DFT results

GGA-PBEsol predicts that trigonal LuF3 in P-3c1, trigonal has a unit-cell edge length a of 6.646 Å, a c-axis length of 6.841 Å, a theoretical density of 8.831 g cm⁻³, a mean nearest-neighbour (NN) spacing of 2.252 Å and a min. internuclear distance of 2.222 Å. In the lab, LuF3 (orthorhombic, Pnma) shows a density of 8.3 g/cm³ (298 K). GGA-PBE gives trigonal Ge2SbAuTe5 in P3m1, trigonal a formation enthalpy of -0.04 eV per atom. GGA-PBE predicts that a neutral W-on-Zr antisite (W_{Zr}) (site 2 of 3) in rhombohedral TiWZr3C5 in R3m, rhombohedral (30-atom cell, μi = μi(pure element)) (remark: doubtful: the cells may differ in a second way, such as a distortion that only some of them made, so their differences needn't come from the stated change) has a ΔEf of 1.44 eV. PBE0@PBE gives rock salt RbCl in Fm-3m, cubic a calculated minimum direct band gap of 7.102 eV. As measured, it has a band gap of 8.2 eV (rocksalt, 80 K, direct, Γ15(3/2)-Γ1 interband threshold, optical absorption). optB88-vdW gives an In substitutional on Si (In_{Si}) (next to 4 Mo, 5 Si and 1 Ta) in orthorhombic Mo2WTaSi8 in Pmmm, orthorhombic (6.25% In doping) an electronic density of states near the Fermi level (within about 0.4 eV) of 0.270 states/eV per atom. PET-MAD-S 1.6 (machine-learned potential) predicts that monoclinic Mo3WSeSTe6 in Pm, monoclinic (remark: doubtful: it includes the strain energy of another functional's geometry) has a formation enthalpy of -0.37 eV per atom. GGA-PBEsol predicts that a (11-20) slab of rhombohedral B2NP in R3m, rhombohedral (slab thickness = 5.8 Å) has an electron affinity χ of 4.24 eV. HSE03 gives trigonal ordered Ga0.5In0.5N in P3m1, trigonal a calculated widest gap in the density of states around EF of 1.237 eV and a calculated energy of the lowest unoccupied state relative to the highest occupied state of 1.237 eV. In the lab, Ga0.5In0.5N (alloy, wurtzite, P63mc) shows a band gap of 1.75 eV (film, 295 K, optical absorption). PBE0@PBE gives cubic MgKH3 in Pm-3m, cubic a calculated widest gap in the density of states around EF of 4.243 eV and a calculated energy of the lowest unoccupied state relative to the highest occupied state of 4.243 eV. r²SCAN predicts that the (010) surface of MoGeSi in Fdd2 (11.0 Å film) has an electronic density of states near the Fermi level (within about 0.2 eV) of 0.558 states/eV per atom. GGA-PBEsol predicts that a (001) slab of cubic NiO in Fm-3m, cubic (slab thickness = 4.1 Å) (remark: not the ground state) has a mean nearest-neighbour (NN) spacing of 2.049 Å, a film thickness measured between the outermost atomic centers of 2.060 Å and a min. internuclear distance of 2.049 Å. PET-OMAD-S (machine-learned potential) predicts that monoclinic GaAlIn2S2Te2 in C2, monoclinic has a formation enthalpy of -0.27 eV per atom. GGA-PBE predicts that a (100) slab of orthorhombic TiSiO4 in Pmn2_1, orthorhombic (slab thickness = 8.4 Å) has an E_vac − E_VBM of 6.31 eV. GGA-PBE predicts that an Al substitutional on C (Al_{C}) in rhombohedral SnCSi6 in R3m, rhombohedral (1 in every 4 substituted) has a ΔE_sub of -1.68 eV. r²SCAN gives a (100) slab of tetragonal Ni2FeMn in I-4m2, tetragonal (slab thickness = 7.1 Å) (remark: doubtful) a near-EF spin polarization of -55.00 %. DFT-LDA gives a Zn substitutional on Hg (Zn_{Hg}) in defect chalcopyrite Ga2HgS4 (1 in every 5 substituted) (remark: doubtful: it includes the strain energy of another functional's geometry) a ΔE_sub of -1.29 eV.